First-principles data

With DFT-LDA, we obtain for Al incorporated on the As sublattice in a sheet of SnAsTe3 (site fraction 1/7) (remark: doubtful: it includes the strain energy of another functional's geometry) an energy of substitution of -1.13 eV.
Calculations on Pb incorporated on the Ge sublattice (site 9 of 13) in ordered Ge0.8125Si0.1875 (R3m, rhombohedral) (site fraction 1/39) with B1WC yield a calculated largest eigenvalue gap in the neighborhood of the Fermi level of 0.879 eV and a calculated highest occupied to lowest unoccupied eigenvalue gap of 0.879 eV.
With GGA-PBEsol, we obtain for La4Zn4Si3Ge (Imm2) a longitudinal sound velocity v_l (polycrystalline) of 5.158 km s⁻¹, an isotropic aggregate V_S of 3.135 km s⁻¹ and an elastic-constant Debye temperature T_D of 368.7 K.
With GGA-PBEsol, we obtain for a (001)-oriented surface of MgTbNi (Cmcm, orthorhombic) (t_film = 5.9 Å) a specific surface energy of 1.22 J/m².
Calculations on a neutral Zr vacancy defect (14-fold site) in Zr4PtCu (P4/mmm, tetragonal) (24 atoms/cell) with HSE yield a density of states within about 0.4 eV of the Fermi energy of 0.652 states/eV per atom.
Calculations on a (100)-oriented film of ZrCoPt2 (thickness ≈ 8 Å, indexed as {110} in the underlying tetragonal cell, Fe substituted for the outermost Co) with GGA-PBEsol yield a magnetic moment of 0.45 μ_B/atom.
Calculations on Co incorporated on the Fe sublattice in Rh2O3(II)-type Fe2O3 (site fraction 1/16) with GGA-PBEsol (remark: doubtful: the cell isn't fully relaxed) yield a density of states within about 0.4 eV of the Fermi energy of 0.770 states/eV per atom, a degree of spin polarisation around E_F of -79.32 %, a cell spin magnetic moment of 15 μ_B and a highest spin moment of any atom of 0.946 μ_B.
With HSE06+SOC, we obtain for a 2D sheet of RhSbS3 a calculated largest eigenvalue gap in the neighborhood of the Fermi level of 1.116 eV and a calculated highest occupied to lowest unoccupied eigenvalue gap of 1.116 eV.
With GGA-PBEsol, we obtain for Ba2Au2SnAs (P-6m2) a bulk elastic modulus of 53 GPa.
Calculations on TaAs (Pnma) with GGA-PBEsol yield an atomic volume of 17.4 Å3/atom.
With GGA-PBEsol, we obtain for wurtzite CdO (P63mc) an atomic volume of 16.3 Å3/atom. In the lab, CdO (Fm-3m) shows a volume of 12.94 Å³/atom (diffraction).
With HSE12s, we obtain for W incorporated on the Au sublattice in δ-AuSn (site fraction 1/16) a density of states within about 0.4 eV of the Fermi energy of 0.377 states/eV per atom.
Calculations on the (11-20) surface of MnSb2O6 (P-31m) (5.2 Å film) with HSE12s (remark: doubtful: the cell's symmetry or starting geometry may have kept it from a lower structure) yield a magnetic moment of 0.33 μ_B/atom.
Calculations on La incorporated on the Zr sublattice in Rb2Ag2ZrS2Se2 (C2, monoclinic) (site fraction 1/4) with DFT-LDA (remark: doubtful: it includes the strain energy of another functional's geometry) yield an energy of substitution of 1.71 eV.
Calculations on the (010) surface of Sr4Ca3Zn2 (C2/m) (4.2 Å film) with r²SCAN yield an avg. NN distance r_NN of 3.093 Å, a height difference between the highest and lowest nuclei in the film of 4.403 Å and a shortest interatomic distance of 2.936 Å.
Calculations on Nb6PtGa (I4/mmm, tetragonal) with r2SCAN+SOC (remark: doubtful: it includes the strain energy of another functional's geometry) yield a formation energy from the elements of -0.27 eV/atom.